Computed values

With DFT (PBEsol), we obtain for La₄Se₃O₄ [Amm2] (-2.4% (010) biaxial strain, out-of-plane dimension fixed) (remark: without LO-TO splitting) a highest-frequency Γ mode without LO–TO splitting of 494 1/cm. Calculations on Ca₄BiTe₂Br [I4/mmm] (0.5 GPa) with hybrid DFT (HSE06) (remark: without LO-TO splitting) yield a highest-frequency Γ mode without LO–TO splitting of 184 1/cm. Calculations on In₅Al₂As₅Sb₂ [R3m] with PET-MAD-S 1.6 (machine-learned potential) (remark: without LO-TO splitting) yield a highest-frequency Γ mode without LO–TO splitting of 363 1/cm. Calculations on TiPt₄Al [Cmmm] (under biaxial strain of +1% in the (001) plane) with EAM (force field) (remark: doubtful: it relaxed to a cell whose proportions differ from the given one's by over 8%; without LO-TO splitting) yield a highest-frequency Γ mode without LO–TO splitting of 301 1/cm. With PET-OMat-S (machine-learned potential), we obtain for CsKNaSb [P3̄m1] (uniaxial [112̄0] strain of -3%) (remark: without LO-TO splitting) a highest-frequency Γ mode without LO–TO splitting of 154 1/cm. Calculations on B2 VRu [Pm-3m] with DFT (PBEsol) (remark: without LO-TO splitting) yield a highest-frequency Γ mode without LO–TO splitting of 89 1/cm. With DFT (PBEsol), we obtain for CdZn₂SSe₂ [Cm] (uniaxial [100] strain of +1%) (remark: without LO-TO splitting) a highest-frequency Γ mode without LO–TO splitting of 297 1/cm. With DFT (PBEsol), we obtain for Cd₅S₃Se₂ [I4̄m2] (remark: without LO-TO splitting) a highest-frequency Γ mode without LO–TO splitting of 278 1/cm. With DFT (r2SCAN), we obtain for Sc₂O₂Se [P3̄m1] (remark: without LO-TO splitting) a highest-frequency Γ mode without LO–TO splitting of 509 1/cm. Calculations on Ru₆ZnGaSn₄ [P6/mmm] with DFT (r2SCAN) (remark: doubtful; without LO-TO splitting) yield a highest-frequency Γ mode without LO–TO splitting of 280 1/cm. With PET-OMAD-S (machine-learned potential), we obtain for SnSi2Ge3 [Cm] (-1% biaxial strain in the (001) plane) (remark: without LO-TO splitting) a highest-frequency Γ mode without LO–TO splitting of 457 1/cm. Calculations on MgHg2Zn3S6 [P3m1] (at 1.5 GPa) with DFT (PBEsol) (remark: without LO-TO splitting) yield a highest-frequency Γ mode without LO–TO splitting of 392 1/cm. With HISS, we obtain for ScLaPt₂Al₂ [P3̄m1] (4 GPa) (remark: without LO-TO splitting) a highest-frequency Γ mode without LO–TO splitting of 345 1/cm. With SevenNet-0 (machine-learned potential), we obtain for Zr6Cr3NiIr2 [Cmmm] (remark: without LO-TO splitting) a highest-frequency Γ mode without LO–TO splitting of 239 1/cm. With PBEsol+D3(BJ), we obtain for HgZn3SeTe3 [R3m] (at 3 GPa) (remark: without LO-TO splitting) a highest-frequency Γ mode without LO–TO splitting of 250 1/cm. With hybrid DFT (HSE06), we obtain for WCo₃Al₂ [P4/mmm] (under biaxial strain of +0.75% in the (001) plane) (remark: without LO-TO splitting) a highest-frequency Γ mode without LO–TO splitting of 428 1/cm. Calculations on InGaTe2 [P3m1] (+1.2% biaxial strain in the (0001) plane) with r2SCAN+D3(BJ) (remark: without LO-TO splitting) yield a highest-frequency Γ mode without LO–TO splitting of 245 1/cm. Calculations on VFe4AlGe2 [R-3m] with DFT (PBEsol) (remark: without LO-TO splitting) yield a highest-frequency Γ mode without LO–TO splitting of 358 1/cm. Calculations on BaTaN₂ [R3̄m] with HISS (remark: without LO-TO splitting) yield a highest-frequency Γ mode without LO–TO splitting of 581 1/cm. Calculations on WMoPd4 [P4/mmm] with PET-OMAD-S (machine-learned potential) (remark: without LO-TO splitting) yield a highest-frequency Γ mode without LO–TO splitting of 235 1/cm. Experimentally, unstrained KNbO3 (orthorhombic perovskite, Amm2) has a highest zone-centre phonon of 600 cm⁻¹ (ceramic, 300 K, Raman). Calculations on tetragonal potassium metaniobate (uniaxial [001] strain of -1.5%) with DFT (LDA) (remark: doubtful; without LO-TO splitting) yield a highest-frequency Γ mode without LO–TO splitting of 534 1/cm. With DFT (PBEsol), we obtain for Ag2Si [R-3m] (remark: without LO-TO splitting) a highest-frequency Γ mode without LO–TO splitting of 340 1/cm. Measurements on unstrained HfO2 (P21/c) find a highest zone-centre phonon of 773 cm⁻¹ (Raman scattering). With DFT (PBEsol), we obtain for ferroelectric orthorhombic hafnium(IV) oxide (under biaxial strain of -3% in the (001) plane) (remark: without LO-TO splitting) a highest-frequency Γ mode without LO–TO splitting of 772 1/cm. Calculations on KSc₂NbO₆ [C2/m] with hybrid DFT (HSE06) (remark: without LO-TO splitting) yield a highest-frequency Γ mode without LO–TO splitting of 821 1/cm. With DFT (PBEsol), we obtain for stannic selenide (SnSe₂) [I4̄2d] (uniaxial [110] strain of -1.5%) (remark: doubtful: it relaxed to a cell whose proportions differ from the given one's by over 8%; without LO-TO splitting) a highest-frequency Γ mode without LO–TO splitting of 237 1/cm. Calculations on Hg₂Zn₂Se₃Te [Cm] with BEEF-vdW (remark: without LO-TO splitting) yield a highest-frequency Γ mode without LO–TO splitting of 194 1/cm. With DFT (PBEsol), we obtain for RbMgAuS₂ [Cmme] (remark: without LO-TO splitting) a highest-frequency Γ mode without LO–TO splitting of 370 1/cm. With hybrid DFT (HSE06), we obtain for La₃YO [Pm3̄m] (1.5 GPa) (remark: without LO-TO splitting) a highest-frequency Γ mode without LO–TO splitting of 281 1/cm. Calculations on Ni₂PtAg₃Bi₆ [R3̄] (under biaxial strain of -1% in the (0001) plane) with PET-OMAD-S (machine-learned potential) (remark: without LO-TO splitting) yield a highest-frequency Γ mode without LO–TO splitting of 162 1/cm. Calculations on W₆IrAl [Pm3̄] with DFT (PBEsol) (remark: without LO-TO splitting) yield a highest-frequency Γ mode without LO–TO splitting of 339 1/cm. With DFT (PBEsol), we obtain for MoPt2Au [P4/mmm] (remark: without LO-TO splitting) a highest-frequency Γ mode without LO–TO splitting of 233 1/cm. With rVV10, we obtain for CaRe2O8 [P-3m1] (remark: without LO-TO splitting) a highest-frequency Γ mode without LO–TO splitting of 980 1/cm.